Calculated properties

PbZnF4 [Cmmm] by LDA → density 6.479 g/cm³, mean distance to the nearest neighbour 2.066 Å, lattice constant a 7.280 Å, lattice constant b 7.312 Å, lattice constant c 3.357 Å, mean distance from the Pb site to its 6 nearest neighbours 2.397 Å
Ga7As6Sb [I-4m2] by GFN1-xTB (tight binding) → shear modulus (Hill average) 26.70 GPa, Young's modulus (Hill average) 69.12 GPa, elastic constant C11 96.06 GPa, elastic constant C12 28.53 GPa, elastic constant C13 43.00 GPa, elastic constant C33 82.55 GPa
SiO2 [P6222], -2% biaxial strain in the (0001) plane by PBE → mean electron mass 0.52 electron masses [observed: SiO2 (amorphous): electron mass 0.5 m_e (film, tunnelling effective mass, thermally grown thin oxide, Fowler-Nordheim tunnelling)]
TaNb2P3 [I4/mmm] by PET-MAD-S 1.6 (machine-learned potential) → lowest optical phonon at the zone centre (negative if imaginary) -148.4 cm⁻¹
Sb [P4/mmm] by PBE → volume 30.1 Å³ per atom [observed: Sb (R-3m): volume 29.96 Å³/atom (4 K, diffraction)]
ReAu2Cl6 [R-3] by LDA (remark: not the ground state; doubtful; without LO-TO splitting) → top optical phonon 359 cm⁻¹
GaAs [P63/mmc] by r2SCAN → density of states within about 0.2 eV of the Fermi level 0.381 states/eV per atom, mean Fermi velocity 8.237 10⁵ m/s, energy relative to the zinc blende structure 456.7 meV/atom
NaBi2 [Fd-3m] by TPSS → volume 34.6 Å³ per atom
ordered Al0.5In1.5O3 [R-3] by r2SCAN (remark: doubtful) → hole mass (harmonic mean over directions) 1.423 m_e
ordered Sn1.5Ge0.5SiN4 [Pm], -0.75% uniaxial strain along [010] by HSE06@PBE → computed smallest direct gap 2.296 eV
KMgSb [P4/nmm], -1.5% biaxial strain in the (001) plane by rSCAN → computed band gap 1.75 eV
Ga2AlN3 [P3m1] by PBE → shear modulus (Hill average) 108.1 GPa, Young's modulus (Hill average) 269.8 GPa, elastic constant C11 356.1 GPa, elastic constant C12 105.8 GPa, elastic constant C13 74.52 GPa